When cuprite-type Ag2O (-1.6% biaxial strain in the (001) plane) is calculated with HSE, the computed band-gap energy is 1.19 eV. When unstrained Ag2O (Pn-3m) is measured, the band gap is 1.35 eV (approximate). We ran rVV10 on ScVSiGe in Pmc21 (-1.6% biaxial strain in the (100) plane) and found that its computed band-gap energy is 0.00 eV. When HfSnSi2O8 in I-4m2 is calculated with WC, the computed band-gap energy is 2.49 eV. When a nanosheet of Bi4SSe3Te2 is calculated with PBE0@PBE, the computed band-gap energy is 1.87 eV. We ran r²SCAN on AsSb3 in Cm (-1% biaxial strain in the (100) plane) and found that its computed band-gap energy is 0.00 eV. We ran GGA-PBEsol on HfZr3Ti2N6 in #38 and found that its computed band-gap energy is 0.00 eV. We ran PBE0@PBE on Ge2BiSb3Te8 in #6 (+2% biaxial strain in the (001) plane) (remark: doubtful: the step to a band edge, which was taken from another method's bands, may not hold here) and found that its computed band-gap energy is 0.90 eV. When In2GaSb2Bi in #44 (-1.5% uniaxial strain along [001]) is calculated with GGA-PBEsol, the computed band-gap energy is 0.00 eV. We ran HSE on Nb4VN5 in #139 and found that its computed band-gap energy is 0.00 eV. When ordered InCl0.5I0.5 in #38 is calculated with PBE+D2, the computed band-gap energy is 0.98 eV. When WNb3 in Pmma is calculated with SCAN, the computed band-gap energy is 0.00 eV. When wurtzite AlP in #186 (+2% biaxial strain in the (0001) plane) is calculated with GW (G0W0 from PBE), the computed band-gap energy is 2.57 eV. When unstrained AlP (F-43m) is measured, the band gap is 2.45 eV (300 K). We ran GGA-PBE on alpha-quartz SiO2 in #154 and found that its computed band-gap energy is 5.86 eV. In experiments on it, the band gap is 9.0 eV (quartz, approximate). When rock salt CsI (-3% biaxial strain in the (001) plane) is calculated with GGA-PBE, the computed band-gap energy is 3.94 eV. Measurements on unstrained CsI (Pm-3m) find a band gap of 6.2 eV. We ran GGA-PBEsol on half-Heusler LiZnN and found that its computed band-gap energy is 0.86 eV. Measurements on it find a band gap of 1.98 eV (photoacoustic spectroscopy). When GaAlO3 in R3c is calculated with HSE06@PBE, the computed band-gap energy is 5.68 eV. Experiment gives GaAlO3 (alloy, R-3c) a band gap of 6.45 eV (film, XPS energy-loss onset). When TiZrS4 in P-3m1 (-2.4% biaxial strain in the (0001) plane) is calculated with PBE+D3(BJ), the computed band-gap energy is 0.00 eV. We ran LDA on MgCd6O7 in #12 and found that its computed band-gap energy is 0.00 eV. When LiAgGa2O4 in #156 (+1.2% uniaxial strain along [0001]) is calculated with GGA-PBEsol, the computed band-gap energy is 0.00 eV. When SnSi2C3 in #119 (+2.4% biaxial strain in the (001) plane) is calculated with LDA, the computed band-gap energy is 1.40 eV. We ran WC on VFe3N in #221 (remark: doubtful) and found that its computed band-gap energy is 0.00 eV. We ran HSE06@PBE on Ca2HfZrO6 in #87 and found that its computed band-gap energy is 5.86 eV. We ran HSE06@PBE on InGa3Al2N6 in #8 (+1% uniaxial strain along [010]) and found that its computed band-gap energy is 3.03 eV. We ran RPBE on HgCdSTe in R3m (at 2 GPa) and found that its computed band-gap energy is 0.00 eV. When Hf2PtNiGe2 in #115 is calculated with GGA-PBEsol, the computed band-gap energy is 0.26 eV. We ran PBE0 on Sb2S3 in #166 and found that its computed band-gap energy is 1.07 eV. As measured, Sb2S3 (Pnma) has a band gap of 1.7 eV (0 K). When Zn5SSe4 in I-4m2 is calculated with HSE, the computed band-gap energy is 2.64 eV. Measurements on ZnS0.2Se0.8 (P63mc) find a band gap of 2.84 eV (nanostructure, UV-vis absorption edge). When LaFeO3 in P3m1 is calculated with GGA-PBEsol (remark: doubtful), the computed band-gap energy is 0.63 eV. We ran LDA (VWN) on HfZrO4 in P-4m2 (+4.5% shear strain between [001] and [110]) and found that its computed band-gap energy is 4.18 eV. When TaTi3Se8 in P-3m1 is calculated with GFN1-xTB (tight binding) (remark: doubtful: it relaxed to a cell whose proportions differ from the given one's by over 8%), the computed band-gap energy is 0.00 eV. We ran GFN1-xTB (tight binding) on W2SSe3 in P-3m1 (P-3m1 order with 5% unlike pairs) and found that its computed band-gap energy is 1.11 eV. When a sheet of Pb2SSe is calculated with GGA-PBEsol, the computed band-gap energy is 1.26 eV.